First-principles data

Within GGA-PBE, rhombohedral ordered Sn0.25Si0.75 [R3m] is found to have a softest optical mode frequency at q = 0 (negative if unstable) of 77.25 cm-1.
orthorhombic SnCdSeTe [Ima2] was studied in GGA-PBE, where its heat of formation equals -0.29 eV/atom.
Cs2LiInCl6 [P4/mmm] (+1.6% biaxial strain in the (001) plane) was studied in GGA-PBEsol, where its atomic volume equals 28.4 Å³/atom. Experiment gives unstrained Cs2LiInCl6 (R-3m) a volume of 28.02 Å³/atom (diffraction).
trigonal Mo3Ti2HfN6 [P3m1] was studied in GGA-PBEsol, where its heat of formation equals -1.13 eV/atom.
Within GGA-PBEsol, rhombohedral gallium borate [R-3c] (same cell size and shape as AlBO3) is found to have an average distance from each atom to its closest neighbor of 1.478 Å and a mean Ga-site bond distance (CN = 6) of 1.935 Å.
orthorhombic ordered Co2Si0.25Ge0.75 [Imm2] (16 GPa) was studied in MACE-MPA-0 (machine-learned potential), where its atomic volume equals 10.8 Å³/atom.
tetragonal Cu2SiPAs [P4mm] was studied in PET-OMat-S (machine-learned potential) (remark: without LO-TO splitting), where its top zone-centre optical mode equals 230 cm-1.
rhombohedral Co3MoGeSi3 [R3] was studied in MACE-MPA-0 (machine-learned potential), where its atomic volume equals 12.2 Å³/atom.
orthorhombic Al3PAs2 [Imm2] was studied in GGA-PBE, where its atomic volume equals 22.7 Å³/atom.
Within GGA-PBE, Co3Fe [Pm-3m] is found to have an electronic DOS in a window of about ±0.2 eV centered on the Fermi energy of 1.049 states/eV per atom, a mean Fermi speed of 3.293 10⁵ m/s, a spin polarization around the Fermi energy of -54.36 % and a maximum local spin moment of 2.583 Bohr magnetons.
monoclinic ordered Si2.5Ge0.5N4 [Cc] (uniaxial strain ε = -2.4% along [100]) was studied in revPBE+D3(BJ), where its computed bandgap equals 4.52 eV.
Within GGA-PBEsol, cubic perovskite NbSrO3 (uniaxial strain ε = -1% along [001]) is found to have an electronic DOS in a window of about ±0.2 eV centered on the Fermi energy of 0.232 states/eV per atom, a strain energy per atom of 1.509 meV atom⁻¹ and an applied uniaxial stress (σ > 0 for tension) of -3.539 GPa.
rhombohedral ZnCs2S2O6 [R-3m] was studied in GGA-PBEsol, where its C33 equals 18.72 GPa, its C44 equals 18.83 GPa, its Poisson's ratio from the Hill-averaged bulk and shear moduli equals 0.243, its longitudinal acoustic velocity (polycrystalline average) equals 3.609 km s⁻¹, its vt (polycrystal) equals 2.103 km s⁻¹ and its Debye temperature from elastic wave velocities equals 272.6 K.
Within PBE+D3(BJ), Al2TeSe [R3m] is found to have a hole conductivity effective mass (directional harmonic mean) of 0.331 mₑ, a Hill-averaged shear modulus GH of 16.94 GPa, a VRH-averaged elastic modulus E of 42.31 GPa, a C11 of 80.79 GPa and a C12 of 20.93 GPa.
hexagonal WZrS4 [P-6m2] was studied in GGA-PBE (remark: doubtful: it includes the strain energy of another functional's geometry), where its heat of formation equals -1.03 eV/atom.
silicon-XII (uniaxial strain ε = -1% along [0001]) was studied in r²SCAN, where its atomic volume equals 18.1 Å³/atom. In experiments on unstrained Si (Fd-3m), the volume is 20.02 Å³/atom (diffraction).